First-principles data

- PbSn3Au2 in Pn-3m: r²SCAN mass density 10.18 g cm⁻³, mean NN distance 2.938 Å, lattice parameter along the a axis 6.784 Å, mean distance d_avg of the 8 nearest atoms from the Au site 2.938 Å
- AgPd2La2 in Cmmm: PBEsol mass density 8.449 g cm⁻³, mean NN distance 2.839 Å, lattice parameter along the a axis 4.147 Å, b 14.71 Å, unit-cell parameter c 3.856 Å, mean distance d_avg of the 9 nearest atoms from the Pd site 2.965 Å
- SnSr2Te5 in Cm: r²SCAN (remark: doubtful) mass density 5.316 g cm⁻³, b 11.62 Å, mean distance d_avg of the 8 nearest atoms from the Sr site 3.618 Å
- NiMoNb2 in P4/mmm: r²SCAN mass density 9.102 g cm⁻³, mean NN distance 2.716 Å, lattice parameter along the a axis 3.219 Å, unit-cell parameter c 5.992 Å, mean distance d_avg of the 14 nearest atoms from the Ni site 2.895 Å
- SnPb3Zn2S6 in P3m1: PBEsol mass density 6.715 g cm⁻³, mean NN distance 2.713 Å, lattice parameter along the a axis 3.916 Å, unit-cell parameter c 19.80 Å, mean distance d_avg of the 6 nearest atoms from the Zn site 2.633 Å
- CrPbF6 in R-3: PBEsol mass density 5.087 g cm⁻³, mean NN distance 1.904 Å, lattice parameter along the a axis 5.351 Å, unit-cell parameter c 14.74 Å, mean distance d_avg of the 6 nearest atoms from the Cr site 1.826 Å
- TiBa2O2S2 in P21/m: r²SCAN mass density 4.184 g cm⁻³, mean NN distance 2.181 Å, lattice parameter along the a axis 6.510 Å, b 5.988 Å, unit-cell parameter c 8.648 Å, conventional-cell β 99.67 °
- Cr2Mo3C2N3 in I4mm: r²SCAN (remark: doubtful) mass density 7.712 g cm⁻³, mean NN distance 2.076 Å, lattice parameter along the a axis 3.004 Å, unit-cell parameter c 21.84 Å, mean distance d_avg of the 6 nearest atoms from the Mo site 2.176 Å
- ZrPo in P63/mmc: r²SCAN mass density 9.403 g cm⁻³, mean NN distance 3.047 Å, lattice parameter along the a axis 3.812 Å, unit-cell parameter c 8.427 Å, mean distance d_avg of the 6 nearest atoms from the Zr site 3.047 Å; vs experiment: a = 4.031, c = 6.907 Å (NiAs type, 298 K)
- InNb3 in Pm-3n, uniaxial strain ε = -0.75% along [110]: r²SCAN mass density 8.726 g cm⁻³, mean NN distance 2.724 Å, distance from indium to the closest atom in its first coordination shell 2.955 Å, distance from In to its farthest first-shell neighbor 2.989 Å, mean ε_trans 0.477 %
- TlGeBiI6 in P312: HSE06 mass density 5.066 g cm⁻³, mean NN distance 3.082 Å, lattice parameter along the a axis 7.790 Å, unit-cell parameter c 7.781 Å, mean distance d_avg of the 6 nearest atoms from the Tl site 3.546 Å
- Hf2SnSSe5 in Cm: r2SCAN+D3(BJ) mass density 6.590 g cm⁻³, mean NN distance 2.613 Å, lattice parameter along the a axis 14.12 Å, b 3.741 Å, unit-cell parameter c 8.925 Å, conventional-cell β 105.2 °
- Fe4MoV5 in P4/mmm: PBEsol mass density 7.959 g cm⁻³, mean NN distance 2.488 Å, lattice parameter along the a axis 2.910 Å, mean distance d_avg of the 8 nearest atoms from the Mo site 2.561 Å
- Re2V2C3 in C2/m: r²SCAN mass density 11.91 g cm⁻³, mean NN distance 2.077 Å, lattice parameter along the a axis 9.747 Å, b 2.890 Å, unit-cell parameter c 5.112 Å, conventional-cell β 98.88 °
- CoRu2Si in F-43m: r²SCAN mass density 9.305 g cm⁻³, mean NN distance 2.559 Å, lattice parameter along the a axis 5.910 Å, mean distance d_avg of the 8 nearest atoms from the Ru site 2.559 Å
- CoMnV6 in Amm2: r²SCAN mass density 7.117 g cm⁻³, mean NN distance 2.505 Å, lattice parameter along the a axis 5.803 Å, b 5.805 Å, unit-cell parameter c 17.43 Å
- Zr4N2SbS in P-6m2: r²SCAN mass density 7.000 g cm⁻³, mean NN distance 2.429 Å, lattice parameter along the a axis 3.447 Å, unit-cell parameter c 12.61 Å, mean distance d_avg of the 6 nearest atoms from the N site 2.299 Å
- Na4NpO5 in I4/m: PBEsol mass density 5.223 g cm⁻³, mean NN distance 2.160 Å, lattice parameter along the a axis 7.532 Å, unit-cell parameter c 4.584 Å, mean distance d_avg of the 6 nearest atoms from the Na site 2.437 Å; vs experiment: a = 7.533, c = 4.615 Å (300 K, powder X-ray diffraction)
- TaV2Mo2Si10 in I4/mmm: r²SCAN mass density 6.293 g cm⁻³, mean NN distance 2.555 Å, lattice parameter along the a axis 3.183 Å, unit-cell parameter c 39.35 Å, mean distance d_avg of the 10 nearest atoms from the Mo site 2.612 Å
- ZnMg3Ge8O20 in Pm: r²SCAN mass density 5.346 g cm⁻³, mean NN distance 1.872 Å, lattice parameter along the a axis 7.362 Å, b 5.616 Å, unit-cell parameter c 7.809 Å, conventional-cell β 90.11 °
- C4O2Se4 in P21/c: HSE06+D3 mass density 3.220 g cm⁻³, mean NN distance 1.500 Å, lattice parameter along the a axis 4.192 Å, b 12.20 Å, unit-cell parameter c 8.027 Å, conventional-cell β 95.96 °
- GaTi4C2Se in P-6m2: r²SCAN mass density 5.578 g cm⁻³, mean NN distance 2.284 Å, lattice parameter along the a axis 3.167 Å, unit-cell parameter c 12.48 Å, mean distance d_avg of the 6 nearest atoms from the Se site 2.595 Å
- CGa4Cl6O in R3m: r2SCAN+rVV10 mass density 2.901 g cm⁻³, mean NN distance 1.990 Å, lattice parameter along the a axis 12.16 Å, unit-cell parameter c 6.971 Å, mean distance between the Ga site and its first-shell neighbors 2.240 Å
- CaSeF in C2/m: HSE06 mass density 3.495 g cm⁻³, mean NN distance 2.253 Å, lattice parameter along the a axis 6.793 Å, b 5.309 Å, unit-cell parameter c 7.358 Å, conventional-cell β 98.61 °
- ordered Ir3Sn0.5Ge0.5 in P42/mcm: r²SCAN mass density 18.53 g cm⁻³, mean NN distance 2.589 Å, lattice parameter along the a axis 5.365 Å, unit-cell parameter c 8.373 Å
- Cs2HAuBr6 in I4/mmm: HSE06 mass density 4.444 g cm⁻³, mean NN distance 2.519 Å, lattice parameter along the a axis 8.147 Å, unit-cell parameter c 10.62 Å, mean distance between the Br site and its first-shell neighbors 2.194 Å
- AgNCO in Pm, Pm-ordered, unlike-pair fraction 100%: r2SCAN+D3(BJ) mass density 4.419 g cm⁻³, mean NN distance 1.467 Å
- Al2TiLaO6 in P-3m1: PBEsol mass density 4.859 g cm⁻³, mean NN distance 1.924 Å, lattice parameter along the a axis 3.411 Å, unit-cell parameter c 11.42 Å, mean distance d_avg of the 6 nearest atoms from the Ti site 2.137 Å
- Ge2C3 in Imm2: r2SCAN+rVV10 mass density 5.422 g cm⁻³, mean NN distance 1.844 Å, lattice parameter along the a axis 2.750 Å, b 2.833 Å, unit-cell parameter c 28.51 Å, mean distance between the Ge site and its first-shell neighbors 2.282 Å
- CaH2 in Fm-3m, -1% (001) biaxial strain: HSE06 mass density 1.779 g cm⁻³, mean NN distance 2.337 Å, distance from calcium to the closest atom in its first coordination shell 2.337 Å, distance from Ca to its farthest first-shell neighbor 2.337 Å, ε_⊥ (normal to the (001) plane) 0.378 %; vs experiment: unstrained CaH2 (orthorhombic, Pnma): density = 1.9 g/cm³ (calculated from unit cell)
- Zr3N in P6322: r²SCAN mass density 6.522 g cm⁻³, mean NN distance 2.267 Å, lattice parameter along the a axis 5.665 Å, unit-cell parameter c 5.270 Å, mean distance d_avg of the 6 nearest atoms from the N site 2.267 Å
- IrPd2NiSi4 in Pm: r²SCAN mass density 8.545 g cm⁻³, mean NN distance 2.373 Å, lattice parameter along the a axis 5.447 Å, b 3.411 Å, unit-cell parameter c 6.025 Å, conventional-cell β 90.00 °